the TiV3 (001) surface in Cmcm (thickness t = 8.4 Å) was studied in MVS, where its density of states within about 0.2 eV of the Fermi energy equals 1.303 states/eV per atom. Cd3S2Se in Immm was studied in PBEsol, where its density of states within about 0.4 eV of the Fermi energy equals 0.228 states/eV per atom. Y5Ir2 in C2/c was studied in r2SCAN, where its lattice parameter a equals 15.77 Å, its lattice parameter b equals 6.544 Å, its cell length c equals 7.211 Å, its theoretical density equals 7.450 g/cm³, its average nearest-neighbor distance equals 2.791 Å and its lattice parameter β (conventional cell) equals 96.75 deg. the Pb4SnS5 (100) surface in I4/m (thickness t = 9.3 Å) was studied in HSE06, where its average nearest-neighbor distance equals 2.687 Å, its distance between the top and bottom atomic planes of the slab equals 8.451 Å and its shortest nearest-neighbor distance equals 2.631 Å. Ag2V3S6Te in P-62m was studied in OFR2, where its density of states within about 0.4 eV of the Fermi energy equals 0.457 states/eV per atom. NbW2MoS8 in P1 was studied in r2SCAN+D3(BJ), where its lattice parameter a equals 3.217 Å, its lattice parameter b equals 7.105 Å and its cell length c equals 9.590 Å. HfTi3N in Amm2 was studied in optB86b-vdW (remark: doubtful: it includes the strain energy of another functional's geometry), where its enthalpy of mixing ΔH_mix from the Cmmm end members Ti4N and Hf4N equals 32.35 meV/atom. the Cu2Al (001) surface in Cmcm (thickness t = 6.4 Å) was studied in WC (remark: doubtful: it includes the strain energy of another functional's geometry), where its surface energy σ equals 1.59 J/m2. In the lab, CdO (rock salt, Fm-3m) shows a smallest direct gap of 2.3 eV. CdO in I4/mcm was studied in HSE06, where its theoretical minimum direct band gap equals 1.901 eV. Within HSE06+D3(BJ), substitutional cadmium on the vanadium site (Cd_V) in 1T-VS2 (1 out of 9) is found to have a density of states within about 0.4 eV of the Fermi energy of 0.143 states/eV per atom, a spin polarization ratio near the Fermi energy of 57.68 %, a total spin moment m_s of the cell of 6.026 μ_B and a maximum atom-resolved spin moment of 1.158 μ_B. The (010) surface of Cs2PdAuO4 in Amm2 (7.8 Å film) was studied in r2SCAN+D3(BJ), where its vacuum work function equals 3.78 eV. Ba2ZrRuO6 in I4/mmm was studied in PBEsol+DMFT, where its largest screened d-shell local moment in the paramagnetic phase equals 1.687 μ_B and its maximum short-time (τ = 0) d-shell moment equals 2.049 μ_B. Within r2SCAN, a neutral platinum monovacancy (V_Pt) in ZrPtSi2 in P21/m (vs. pure elements, 32 atoms/cell) is found to have an energy of formation of 3.30 eV. Within vdW-DF-cx, the Pb6STe5 (10-10) surface in P-3m1 (thickness t = 11.7 Å) is found to have a CBM depth below vacuum of 4.27 eV. Within r2SCAN+rVV10, a sheet of Zr3TaSe8 in R-3m (2 layers) is found to have a cleaving energy of 0.30 J/m2. In experiments on Ti3Pt (Pm-3n), the volume is 15.91 Å³/atom (diffraction). Cr3Si-type Ti3Pt was studied in MACE-MPA-0 (machine-learned potential), where its atomic volume equals 15.9 Å^3/atom. Within r2SCAN, a neutral antimony antisite on the palladium site (Sb_Pd) (site 2 of 3) in Sr3Pd4Sb4 in Pmmm (vs. pure elements, 33 atoms/cell) is found to have an energy of formation of 1.63 eV. Within BLYP, La4Au2Ag3 in P-3m1 (remark: doubtful: it includes the strain energy of another functional's geometry) is found to have an E_form of -0.48 eV per atom. Within r2SCAN, Cd substituting for Ti (site 2 of 2) in TiAl3 in I4/mmm (25% Cd) is found to have a lattice parameter a of 3.942 Å, a cell length c of 33.16 Å, a mean dopant-site bond length (CN = 12) of 2.898 Å and a per-atom volume change ΔV/V_0 of 3.242 %. Within r2SCAN, the (110) surface of LaYPt2 in Amm2 (10.2 Å film) is found to have a surface energy σ of 1.02 J/m2. Within r2SCAN, Ca2MnO3 in Immm is found to have a magnetic moment of 0.83 Bohr magnetons per atom. Within HSE06, a neutral interstitial nitrogen atom (N_i) in Zn2Ga in I4/mmm (in the gallium-rich limit, using a cell of 27 atoms) (remark: doubtful: it includes the strain energy of another functional's geometry) is found to have an energy of formation of 2.66 eV. Within HSE06, Br substituting for O (site 1 of 4) in Sr4Ti3O10 in I4/mmm (10% Br) is found to have a theoretical energy separation between the highest filled and lowest empty states of 2.111 eV, a total spin moment m_s of the cell of 1 μ_B and a maximum atom-resolved spin moment of 0.718 μ_B. A neutral H interstitial in Mg5Zn3 in P63/mcm (32-atom cell, from the pure elements) was studied in LDA (remark: doubtful: it includes the strain energy of another functional's geometry), where its energy of formation equals 0.38 eV. the FePt2Ni6 (001) surface in C2/m (thickness t = 14.4 Å) was studied in r2SCAN+rVV10 (remark: doubtful: it includes the strain energy of another functional's geometry), where its surface energy σ equals 2.71 J/m2. The (110) surface of Zr3Fe2Cu in P4/mmm (8.8 Å film) was studied in HSE06, where its vacuum work function equals 3.97 eV. Mn2GeSe4 in I-42m was studied in HSE06 (remark: not the ground state), where its magnetic moment equals 1.43 Bohr magnetons per atom. VNiGe in P21/m was studied in PET-OMat-S (machine-learned potential), where its E_form equals -0.29 eV per atom. Al substituting for Si (next to 4 Mo, 1 Si and 4 Ti) in Ti2Mo3Si4 in P21/c (1 in 16) was studied in PBEsol, where its density of states within about 0.4 eV of the Fermi energy equals 0.696 states/eV per atom. Ca2Pt4Al3Si in P-4m2 was studied in r2SCAN, where its density of states within about 0.4 eV of the Fermi energy equals 0.448 states/eV per atom. Zr8N3O2 in C2/m was studied in WC, where its density of states within about 0.4 eV of the Fermi energy equals 0.532 states/eV per atom. Within r2SCAN+SOC, a neutral Ge vacancy in BaPdGe2 in R-3m (52-atom cell, from the pure elements) (remark: doubtful: it includes the strain energy of another functional's geometry) is found to have an energy of formation of 1.21 eV.